Simulation summary

the study of a defect (r²SCAN, against HSE06's band edges) run on Ag2Ga2SeS3 (C2), Hg on Ga's site finished: defect formation energy at mid-gap under the most favorable growth conditions = 0.71 eV, E_form (lowest-energy defect site, midgap EF, growth conditions favouring the defect) = 0.71 eV
r²SCAN+rVV10 run on LaPdSb (P63/mmc, #194) finished: atomic volume = 25.2 Å3/atom
r²SCAN run on (101) YCoSn surface (Pnma, #62) (remark: on (101), N next to Co and Y, H to Co) finished: activation barrier Ea for NH3(ads) dissociation calculated with the r2SCAN functional = 0.89 eV, ETS for NH3 dissociation in r2SCAN = -0.186 eV
learned potential, on a structure that it relaxed and DFT didn't run on (001) Ba3Ir2O7 surface (I4/mmm, #139), slab: large finished: MLIP adsorption energy of H (MLIP-relaxed structure, no DFT relaxation) = 0.366 eV, E_ads of CO (MLIP energy and geometry, no DFT relaxation) = -0.21 eV, MLIP adsorption energy of H relative to that of CO (MLIP-relaxed structure, no DFT relaxation) = 0.57 eV
r²SCAN+U run on Ba2V2O7 (P-1, #2) finished: E_form = -2.96 eV/atom
r²SCAN run on Ir2B (P63/mmc), dilute Os solute finished: osmium heat of solution = 0.33 eV, heat of solution of osmium at its solubility limit = 0.47 eV, change in supercell volume due to one Os atom = -0.4 Å3
r²SCAN run on (100) Al2SeO6 surface (P42/mnm, #136) finished: surface energy γ = 1.25 J m⁻²
PBEsol ΔSCF, scaled to measurement run on Li2BaS2 (P-3m1, #164) finished: estimated energy of the first Ce³⁺ 4f–5d absorption band = 2.94 eV
r²SCAN run on distorted inverse spinel LiCuVO4 finished: crystal density = 4.34 g/cm3, signed distance to the hull of all other phases (positive above) = 5 meV/atom, cohesive energy (E_coh) = 5.10 eV/atom
HSEsol run on SrCu2GeSe4 (Ama2, #40) finished: theoretical electronic band gap = 1.79 eV
r²SCAN run on (101) Nb4CrSi3 surface (I4/mcm, #140) finished: surface energy γ = 2.33 J m⁻²
r²SCAN+rVV10 run on SrErF5 (P21/c, #14) finished: crystal density = 6.33 g/cm3, signed distance to the hull of all other phases (positive above) = 69 meV/atom